Within PET-OMAD-S (machine-learned potential), GeSb2Se4 in R-3m, rhombohedral (remark: doubtful: it relaxed to a cell whose proportions differ from the given one's by over 8%) is found to have a c44 of 17.99 GPa, a Hill-averaged Poisson ratio of 0.376, a polycrystalline longitudinal sound velocity of 3.317 km s⁻¹, a speed of sound (shear waves, polycrystal) of 1.479 km s⁻¹ and a θD from elastic constants of 173.2 K.
Within PBE+D3(BJ), ordered Ge0.5Sn0.25Si0.25O2 in P1, triclinic (remark: doubtful: the cell and its end members may not have kept one structure) is found to have a ΔE_mix vs. C2 GeSiO4 and C2 GeSnO4 of -1.433 meV/atom.
Within SCAN, a C-for-N substitution in ferroelectric sodium nitrite (25% C-doped) is found to have a total spin magnetic moment of the cell of 1 μB and a max. atomic spin moment ms of 0.288 μB.
Within revPBE, a (001)-oriented β-tin silicon surface (22.4 Å thick) is found to have an electronic density of states near the Fermi level (within about 0.2 eV) of 0.371 states/eV per atom.
Within DFT (PBE), the (11-20) surface of Li2ZnSi3 in P3m1 (8.1 Å film) is found to have a workfunction of 4.06 eV.
Measurements on Pt (Fm-3m) find a mean surface energy of 2.28 J/m² (at the melting point). Within MACE-MPA-0 (machine-learned potential), a (110)-oriented face-centered cubic platinum surface (4.2 Å thick) is found to have a surface energy γ of 2.00 J/m2.
Within DFT (PBE), a neutral Zn vacancy (next to 1 S and 3 Se) in Cd3Zn3S4Se2 in P3m1 (36-atom cell, from the pure elements) is found to have an E_f of 3.47 eV.
Within revTPSS, a (010)-oriented monoclinic KO3Cl surface in P2_1/m, monoclinic (11.2 Å thick) is found to have an electron affinity χ of 1.16 eV.
Fe2PCl in P4mm was studied in DFT-LDA (remark: doubtful: it includes the strain energy of another functional's geometry), where its E_f equals -0.16 eV per atom.
Within DFT (PBEsol), Bi substituting for Se (site 1 of 2) in Zn3S2Se in P3m1 (1 in 8) (remark: doubtful: the moment doesn't fit the electron count, so bands are partly filled on this k-mesh) is found to have a total spin magnetic moment of the cell of 0.556 μB and a max. atomic spin moment ms of 0.161 μB.
A Li-for-Mg substitution in MgGaInO4 in R3m, rhombohedral (1 out of 4) was studied in optB88-vdW, where its total spin magnetic moment of the cell equals 1 μB and its max. atomic spin moment ms equals 0.197 μB.
The (100) surface of Ag2CuSn in Pmn21 (7.1 Å film) was studied in DFT (PBE), where its electronic density of states near the Fermi level (within about 0.2 eV) equals 0.324 states/eV per atom.
TiZrHfSiO8 in I-4m2, tetragonal was studied in MACE-MPA-0 (machine-learned potential), where its E_f equals -3.32 eV per atom.
Within DFT (PBEsol), a Fe-for-Ti substitution in TiOTe in P3m1, trigonal (1 out of 9) is found to have a lattice parameter along the a axis of 3.281 Å, a c-axis length of 6.022 Å, an average bond length at the dopant site (3 nearest neighbors) of 2.262 Å and a per-atom volume change ΔV/V0 of 0.557 %.
Experiment gives WS2 (R3m) an optical gap of 2.12 eV (nanostructure, 1 layer, 12 K, reflection contrast). A 2D sheet of 3R-tungsten disulphide (2L) was studied in DFT-LDA, where its calculated band gap equals 1.30 eV.
Within DFT (PBEsol), ordered Sn0.1Ge0.1Si0.8 in P1, triclinic (remark: doubtful) is found to have a mean clamped-ion dielectric constant of 14.68 and a zero-frequency electronic refractive index (directional average) of 3.831.
AlZnMn2 in P4/mmm, tetragonal was studied in DFT (PBE), where its electronic density of states near the Fermi level (within about 0.2 eV) equals 0.673 states/eV per atom, its average electron speed at the Fermi level equals 3.732 10⁵ m/s, its degree of spin polarisation around EF equals -49.21 % and its max. atomic spin moment ms equals 2.575 μB.
ordered Zn0.5Cd0.5In2O4 in F-43m, cubic was studied in DFT (PBE) (remark: doubtful), where its mean clamped-ion dielectric constant equals 5.000 and its zero-frequency electronic refractive index (directional average) equals 2.236.
A neutral missing Te atom (site 3 of 3) in ordered ZrSe0.5Te1.5 in P3m1, trigonal (24-atom simulation cell, with respect to the elemental phases) was studied in PET-MAD-S 1.6 (machine-learned potential) (remark: doubtful: it includes the strain energy of another functional's geometry), where its E_f equals 2.59 eV.
A sheet of SnPtS2Se2 was studied in DFT (PBEsol), where its lattice parameter along the a axis equals 3.666 Å, its cell length b equals 6.327 Å, its avg. NN distance rNN equals 2.462 Å, its thickness between the outermost atoms equals 3.103 Å and its mean separation ⟨d⟩ between platinum and its 6 closest neighbors equals 2.434 Å.
ordered AlTa0.25Nb0.75O4 in Immm, orthorhombic was studied in DFT (PBE), where its electron band mass equals 0.91 m_0.
Within DFT (PBE), Ti3TaGe2Si6 in C2, monoclinic is found to have an atomic volume of 14.7 A^3/atom.
Within rSCAN, ordered Mg0.25Cd0.25Hg0.25Zn0.25Te in I-4, tetragonal is found to have a calculated band gap of 1.38 eV.
a (110)-oriented zinc-blende titanium monocarbide surface (11.6 Å thick) was studied in hybrid DFT (HSE06), where its calculated minimum direct band gap equals 0.918 eV.
The (10-10) surface of RhCo in R-3m (3.8 Å film) was studied in DFT (PBE), where its electronic density of states near the Fermi level (within about 0.2 eV) equals 1.601 states/eV per atom, its degree of spin polarisation around EF equals -41.00 % and its max. atomic spin moment ms equals 2.046 μB.
A neutral P-on-Ga antisite defect (site 3 of 6) in Ga3PAs2 in P3m1, trigonal (36-atom simulation cell, with respect to the elemental phases) was studied in DFT (PBEsol), where its E_f equals 2.45 eV.
Al4Ag3 in I4/mmm, tetragonal was studied in DFT (PBEsol) (remark: doubtful), where its electronic density of states near the Fermi level (within about 0.4 eV) equals 0.303 states/eV per atom.
Within DFT (PBEsol), Ge4S3Se5 in C2 is found to have a calculated band gap of 1.81 eV.
A 2D sheet of WSTe in Cm, monoclinic (2L) was studied in PBE+D3(BJ), where its cleaving energy equals 0.54 J/m2.
Within HSE06@PBE, a 2D sheet of ordered Hf0.5Zr0.5SnS4 in Pm, monoclinic (2L) is found to have a calculated minimum direct band gap of 2.575 eV.
Within optB88-vdW, the (001) facet of HfO2 (hafnium dioxide) in Pbca, orthorhombic (15.2 Å thick) is found to have an IP of 7.59 eV.
Within DFT (PBEsol), the (110) surface of MnNi2Al in Fm-3m (8.1 Å film) is found to have a surface energy γ of 2.02 J/m2.